When NaV2O4 in Pmc2_1 is calculated with r2SCAN+U, the highest magnetic moment on any atom is 1.45 μ_B, the magnetic polarization J is 0.49 T and the energy of the lowest non-ferromagnetic order relative to the ferromagnetic state is 9 meV per magnetic atom.

We ran r²SCAN on LiTiFeH6 in F-43m and found that its highest magnetic moment on any atom is 0.70 μ_B, its magnetic polarization J is 0.20 T and its energy of the lowest non-ferromagnetic order relative to the ferromagnetic state is 60 meV per magnetic atom.

We ran r2SCAN+U on NaFeO2 in Pna21 and found that its highest magnetic moment on any atom is 3.70 μ_B, its magnetic polarization J is 0.00 T and its energy of the lowest non-ferromagnetic order relative to the ferromagnetic state is -282 meV per magnetic atom. When it is measured, the ordered moment is 4.2 μB (β, for Fe, 290 K). When NaFeO2 (R-3m) is measured, the saturation moment per atom is 1.25 μB (in a saturating field, pulsed-field magnetization to 25 T).

We ran r²SCAN on Zn2Mn3Si5N10 in Cm and found that its highest magnetic moment on any atom is 3.71 μ_B, its magnetic polarization J is 0.00 T and its energy of the lowest non-ferromagnetic order relative to the ferromagnetic state is -279 meV per magnetic atom.

When Ba3MnRu2O9 in P-3m1 is calculated with r2SCAN+U, the highest magnetic moment on any atom is 4.14 μ_B and the magnetic polarization J is 0.64 T.

We ran r²SCAN on LuCo2Al in Fm-3m and found that its highest magnetic moment on any atom is 1.10 μ_B, its magnetic polarization J is 0.00 T, its absolute value of the spin polarization at EF is 0.0 % and its energy of the lowest non-ferromagnetic order relative to the ferromagnetic state is -48 meV per magnetic atom.

When Mn2BiAs in P-6m2 is calculated with r²SCAN, the highest magnetic moment on any atom is 4.01 μ_B, the magnetic polarization J is 1.09 T, the absolute value of the spin polarization at EF is 21 % and the energy of the lowest non-ferromagnetic order relative to the ferromagnetic state is 9 meV per magnetic atom.

When GdNiP in I4_1md is calculated with r²SCAN, the highest magnetic moment on any atom is 7.09 μ_B, the magnetic polarization J is 1.63 T, the absolute value of the spin polarization at EF is 30 % and the energy of the lowest non-ferromagnetic order relative to the ferromagnetic state is 13 meV per magnetic atom.